DFT results

* Ga₂CuPN₄ (I-4): DD-r2SCANH with spin-orbit coupling minimum direct energy gap less the fundamental gap with the dielectric-dependent hybrid DD-r²SCANH 0.38 eV
* CuNiO(SO4) (C2/c): r2SCAN+U ρ_calc 4.47 g/cc, formation energy ΔEcp relative to the most competing phases 77 meV/atom
* calcium antimonide Ca₅Sb₃ (I4/mcm): PBE maximum on-site magnetic moment 0.05 μB, saturation magnetization 0.04 T, magnitude of the spin polarisation P at the Fermi energy 17 %, energy of the lowest non-ferromagnetic order relative to the ferromagnetic state 20 meV per magnetic atom
* barium cobalt oxide Ba₂Co₂O₅ (C2/c), transition: Néel: r2SCAN linear response paramagnetic Curie temperature θp from linear-response theory -1031 K, magnon bandwidth from linear-response theory 147 meV, magnon velocity vm calculated by the linear-response method 53.6 km s⁻¹
* Pd5In3 (Pbam): PBE E_form -0.52 eV atom⁻¹
* radium nitride RaN₂ (C2/c): r2SCAN ρ_calc 6.97 g/cc, atomisation energy per atom 4.19 eV atom⁻¹, DOS at EF 0.531 per eV per atom
* manganese cobalt phosphide MnCoP (Pnma): r2SCAN maximum on-site magnetic moment 3.14 μB, magnitude of the spin polarisation P at the Fermi energy 48 %, energy of the lowest non-ferromagnetic order relative to the ferromagnetic state 50 meV per magnetic atom
* intermetallic TaVMn (Imma): PBE magnetic moment per atom 0.00 Bohr magnetons per atom
* RbTlSe (P-43m): r2SCAN+rVV10 mean atomic volume 34.4 A^3/atom
* Ce2Y3Sb3 (P4/mmm): PBE mean atomic volume 28.5 A^3/atom
* LGSe (LiGaSe₂) (Pna2₁): r2SCAN+rVV10 mean atomic volume 23.1 A^3/atom; vs experiment: volume = 22.98 Å³/atom (diffraction)
* PbZn₂Na₂K₂Ge (Pmmn): r2SCAN+rVV10 ρ_calc 3.86 g/cc, formation energy ΔEcp relative to the most competing phases 46 meV/atom, atomisation energy per atom 1.99 eV atom⁻¹
* thallium europium iodide TlEuI₃ (Cmcm): r2SCAN+rVV10 K0 20 GPa
* manganese rhodium gallium germanide Mn₂Rh₄GaGe (P4/nmm): r2SCAN mean atomic volume 13.7 A^3/atom
* Pd2PtF6 (P42/mnm): r2SCAN linear response magnon bandwidth from linear-response theory 141 meV, paramagnetic Curie temperature θp from linear-response theory -451 K, magnon velocity vm calculated by the linear-response method 51.6 km s⁻¹
* intermetallic LaPdAl₂ (Cmcm), element: H: the filling of voids (a learned potential's choice of filling) moles of H atoms taken up per mole of host formula units 2